Simulation summary

According to DFT-PBEsol, RuFe2Ni (P4/mmm) (+3% uniaxial strain along [001]) has a density of states within about 0.2 eV of the Fermi level of 1.480 states/eV per atom, a mean Fermi velocity of 2.013 10⁵ m/s, a spin polarisation near the Fermi level of -19.69 %, a largest spin moment on one atom of 2.334 μB and a uniaxial stress, positive in tension of 4.117 GPa.
At the DFT-PBEsol level, Li2CdSnS4 (Pmn2_1) (+3.6% biaxial strain in the (001) plane, other dimensions held) (remark: without LO-TO splitting) shows a top optical phonon of 359 cm⁻¹.
According to PBE+D3(BJ), t-tellurium has an elastic constant C44 of 48.65 GPa, a Poisson's ratio (Hill average) of 0.234, a longitudinal speed of sound in a polycrystal of 3.286 km/s, a transverse speed of sound in a polycrystal of 1.936 km/s and an elastic Debye temperature of 199.8 K. Measurements on it find a C44 of 31.8 GPa (single crystal), a Poisson's ratio of 0.33 (hexagonal), a longitudinal speed of sound of 2.61 km/s (hexagonal, 293 K), a transverse speed of sound of 1.41 km/s (polycrystal, 98% dense, ultrasonic pulse-echo) and a Debye temperature of 152 K (calorimetric, handbook value).
At the DFT-r2SCAN level, rocksalt magnesium selenide (+1.5% uniaxial strain along [110]) shows a volume of 20.7 Å³ per atom.
According to DFT-PBEsol, Al6P5As (P3m1) (+1% biaxial strain in the (0001) plane) has a lattice constant a of 3.932 Å, a lattice constant c of 18.96 Å, a density of 2.561 g/cm³, a mean distance to the nearest neighbour of 2.378 Å, a shortest distance from Al to its first shell of neighbours of 2.369 Å and a longest distance from Al to its first shell of neighbours of 2.455 Å.
At the PBE+D3(BJ) level, AuBiAsBr (R3m) (+0.8% uniaxial strain along [1-100]) shows a lattice constant c of 19.90 Å, a density of 8.607 g/cm³, a mean distance to the nearest neighbour of 2.813 Å, a shortest distance from Bi to its first shell of neighbours of 2.936 Å, a longest distance from Bi to its first shell of neighbours of 3.302 Å and a mean transverse strain of -0.336 %.
According to MACE-MPA-0 (machine-learned potential), K3Br2I (I4/mmm) has a bulk modulus of 12 GPa.
According to DFT-PBE, ordered AlSb0.5As0.5 (P3m1) has an elastic constant C33 of 121.3 GPa, an elastic constant C44 of 26.43 GPa, a Poisson's ratio (Hill average) of 0.259, a Vickers hardness (empirical estimate) of 4.884 GPa, a longitudinal speed of sound in a polycrystal of 5.057 km/s and a transverse speed of sound in a polycrystal of 2.882 km/s.
At the PET-OMAD-S (machine-learned potential) level, In2Hf2O7 (C2/m) (at 6 GPa) shows a volume of 12.0 Å³ per atom.
At the revPBE level, CaCdF4 (P4/mmm) (+1.6% biaxial strain in the (100) plane, other dimensions held) shows a mean electron mass of 0.54 electron masses.
According to DFT-r2SCAN, TiSi2O6 (C2) has a hole mass (harmonic mean over directions) of 2.790 m_e.
At the PET-MAD-S 1.6+D3(BJ) (machine-learned potential) level, CuSbPCl (P3m1) (-0.75% biaxial strain in the (0001) plane) shows a volume of 20.6 Å³ per atom.
At the DFT-PBEsol level, an atomically thin sheet of AlIn4GaTe3Se3 (-0.75% biaxial strain in its plane) shows a mean electron mass of 0.15 electron masses.
At the DFT-PBEsol level, rocksalt bismuth monoselenide (at 2 GPa) shows a volume of 27.9 Å³ per atom. Experiment gives BiSe (Fm-3m) at ambient pressure a volume of 26.87 Å³/atom (diffraction).
At the DFT-PBEsol level, TaGeSi (P4mm) (on the lattice of WGeSi) shows a mean distance to the nearest neighbour of 2.633 Å and a mean distance from the Ta site to its 10 nearest neighbours of 2.663 Å.
According to DFT-PBEsol, cubic zinc selenide (+1.2% uniaxial strain along [110]) has a hole mass (harmonic mean over directions) of 0.216 m_e, an energy relative to the unstrained cell of 0.713 meV/atom and a uniaxial stress, positive in tension of 0.928 GPa. Experiment gives unstrained ZnSe (zincblende, F-43m) a hole mass of 0.6 m_e (300 K).